First-principles data

Q: What does HSE06 give for the (10-10) surface of In2S in P31m (11.4 Å film)?
A: The computed min. direct gap is 0.567 eV.

Task: estimate the r2SCAN result for the (110) surface of AgKCsSb in Ama2 (12.8 Å thick film) (remark: doubtful: the gap is so narrow that the bands may be crossed or inverted).
Answer: computed min. direct gap 0.090 eV

Task: estimate the HISS result for the (100) surface of Hg$_{4}$CdS$_{2}$Se$_{3}$ in Imm2 (6.4 Å thick film).
Answer: computed min. direct gap 1.890 eV

Task: estimate the PBEsol+D3 result for the (010) surface of SrLiAs in Pnma (4.5 Å thick film).
Answer: computed min. direct gap 0.978 eV

Task: estimate the HISS result for the (110) surface of Rb$_{2}$TeO$_{2}$F$_{4}$ in C2/m (15.6 Å thick film).
Answer: computed min. direct gap 6.234 eV

Task: estimate the HISS result for a sheet of GeSiS3 in P21/c (1 layer).
Answer: computed min. direct gap 3.661 eV

Task: estimate the N12-SX result for In$_{2}$GeTe$_{6}$ in C2/c.
Answer: computed min. direct gap 1.171 eV

When bulk PbSe0.5Te0.5 (alloy, Fm-3m) is measured, the band gap is 0.3 eV (300 K, optical gap).
Q: What does HISS give for the (100) surface of ordered PbSe$_{0.5}$Te$_{0.5}$ in Pmn2$_{1}$ (6.8 Å thick film)?
A: The computed min. direct gap is 1.482 eV.

Measurements on bulk KBr (rock salt, Fm-3m) find a band gap of 7.4 eV (mostly low-temperature values).
Q: What does WC give for the (001) surface of rock-salt KBr (19.7 Å thick film)?
A: The computed min. direct gap is 4.424 eV.

Task: estimate the r2SCAN result for Cd2HgSSe2 in Cmc21.
Answer: computed min. direct gap 0.671 eV

Task: estimate the HSE06 result for HgCd$_{3}$MgTe$_{5}$ in Cm.
Answer: computed min. direct gap 1.393 eV

When WSSe (alloy, P63/mmc) is measured, the optical gap is 1.77 eV (1 layer, micro-photoluminescence peak).
Q: What does HISS give for an ultrathin sheet of WSSe in Pnma (3-layer)?
A: The computed min. direct gap is 2.165 eV and the directionally averaged hole effective mass (harmonic mean) is 0.748 m_e.